{"formula": "L12 PdCu3", "sg": "#221", "case": "external pressure of 1.5 GPa", "experiment": "PdCu3 (Pm-3m) at ambient pressure: volume = 12.56 Å³/atom (diffraction)", "xc": "DFT (LDA)", "average volume per atom [Å^3/atom]": 11.8}
{"formula": "ScIrCoIn", "sg": "#216", "xc": "DFT (LDA)", "average volume per atom [Å^3/atom]": 15.1}
{"formula": "SrNiC", "sg": "#131", "xc": "DFT (r2SCAN)", "average volume per atom [Å^3/atom]": 17.8}
{"formula": "Cu2CdGeS2Se2", "sg": "#5", "xc": "DFT (r2SCAN)", "average volume per atom [Å^3/atom]": 21.4}
{"formula": "MgHg2Te3", "sg": "#119", "xc": "r2SCAN+D3(BJ)", "average volume per atom [Å^3/atom]": 34.3}
{"formula": "Sc2AgCu", "sg": "#63", "xc": "DFT-PBEsol", "average volume per atom [Å^3/atom]": 18.0}
{"formula": "V9Ti2Re", "sg": "#65", "case": "(010) in-plane biaxial strain of +1%", "xc": "DFT (r2SCAN)", "average volume per atom [Å^3/atom]": 14.0}
{"formula": "TaNi5", "sg": "#189", "case": "-1.5% uniaxial deformation along [0001]", "xc": "hybrid DFT (HSE06)", "average volume per atom [Å^3/atom]": 11.4}